Crystal & Symmetry & System & Functional & Remark & Result & experiment \\
\hline
Zr3S2Te2Se2 & No. 1 & P1 ordering, 53% unlike pairs & r2SCAN+D3(BJ) & - & mass density 5.126 g/cc; mean nearest-neighbor separation 2.653 Å; a 6.608 Å; lattice constant b 7.478 Å; length of lattice vector c 9.988 Å & - \\
NiPtTe10 & C2/m & -2% biaxial strain in the (001) plane & r2SCAN meta-GGA & - & cell volume per atom 28.7 Å³ per atom & - \\
ordered NbW0.25Mo0.75 & No. 139 & I4/mmm ordering, 50% unlike pairs & OFR2 & doubtful: it includes the strain energy of another functional's geometry & formation energy from the elements -0.11 eV/atom & - \\
CrRh & No. 51 & - & r2SCAN+SOC & - & mean density of states in a window of roughly ±0.2 eV centred on E_F 1.018 states/eV per atom & - \\
Mo2O2ICl7 & No. 1 & under biaxial strain of +1.5% in the (100) plane & HSE06 hybrid DFT & - & calculated energy gap 1.30 eV & - \\
Ruddlesden–Popper Sr3Ti2O7 & I4/mmm & - & r2SCAN meta-GGA & - & a 3.908 Å; length of lattice vector c 20.38 Å; mass density 5.020 g/cc; mean nearest-neighbor separation 2.114 Å; shortest Sr nearest-neighbour distance 2.488 Å; longest Sr bond length in the first coordination shell 2.770 Å & a = 3.899, c = 20.308 Å (Ruddlesden-Popper n=2) \\
PbS & Amm2 & - & r2SCAN meta-GGA & - & calculated E_g^dir 0.749 eV & PbS (rocksalt, Fm-3m): smallest direct gap 0.41 eV (300 K) \\
CoPtPd2Si5 & No. 156 & uniaxial ε_[0001] = +3%, ε_⊥ = 0 & PET-MAD-S 1.6 (machine-learned potential) & - & strain energy 7.943 meV atom⁻¹; applied uniaxial stress (σ > 0 for tension) 5.278 GPa & - \\
Ta8SeS3 & I4mm & - & DFT-LDA & - & cell volume per atom 16.5 Å³ per atom & - \\
Co5Pd4Ni & P3m1 & +2% uniaxial strain along [1-100], other dimensions held & r2SCAN meta-GGA & - & mean density of states in a window of roughly ±0.2 eV centred on E_F 0.857 states/eV per atom; spin polarization near E_F -69.17 %; largest on-site spin moment 2.134 Bohr magnetons & - \\
MgK2SiTeSe3 & Cm & - & PET-OMat-S (machine-learned potential) & - & minimum optical phonon frequency ω_min at the Γ point (imaginary modes negative) 51.09 cm-1 & - \\
LiNi2As2 & No. 139 & - & PET-OMat-S (machine-learned potential) & - & cell volume per atom 15.6 Å³ per atom & - \\
BiTe & No. 225 & under biaxial strain of +1.5% in the (001) plane & r2SCAN+D3(BJ) & - & cell volume per atom 34.0 Å³ per atom & unstrained BiTe (Fm-3m): volume 33.85 Å³/atom (diffraction) \\
Fe2GaC & No. 187 & under biaxial strain of -2% in the (10-10) plane & PBEsol+DMFT & - & largest paramagnetic-state d-shell local moment at long times 0.677 Bohr magnetons; largest equal-time local magnetic moment of any d shell 1.815 Bohr magnetons; effective mass enhancement 1.955 & - \\
ScTi4Tl5 & No. 123 & - & TM & doubtful: the cells may be in different spin or electronic states, so their differences needn't come from the stated change & mean density of states in a window of roughly ±0.2 eV centred on E_F 0.764 states/eV per atom & - \\
PdGeO3 & No. 12 & - & r2SCAN+rVV10 & - & cell volume per atom 12.0 Å³ per atom & - \\
C8H7SbS2 & No. 4 & - & r2SCAN+rVV10 & doubtful: it includes the strain energy of another functional's geometry & formation energy from the elements 0.16 eV/atom & - \\
LaHfSbO6 & No. 149 & under biaxial strain of +1% in the (11-20) plane & HSE06 hybrid DFT & - & calculated E_g^dir 5.249 eV; strain energy 1.619 meV atom⁻¹; mean in-plane stress (negative in compression) 2.017 GPa & - \\
La4Al3Cd & No. 12 & - & DFT (PBEsol) & - & calculated energy gap 0.00 eV & - \\
YSc2Pd3 & P4/mmm & +0.8% biaxial strain in the (001) plane & LAK & - & mean density of states in a window of roughly ±0.2 eV centred on E_F 0.589 states/eV per atom & - \\
Cu2ZnGa2S5 & No. 8 & under biaxial strain of +2.4% in the (010) plane & DFT (PBEsol) & - & cell volume per atom 19.0 Å³ per atom & - \\
TaWCr2C4 & No. 12 & constrained to the TaWV2C4 lattice & HSE06 hybrid DFT & - & net spin moment 0.60 μB per atom & - \\
Mn2Mg5Ga & No. 55 & - & HSE06 hybrid DFT & - & cell volume per atom 20.0 Å³ per atom & - \\
YBiO4 & No. 141 & - & HSE06 hybrid DFT & - & calculated E_g^dir 2.492 eV & - \\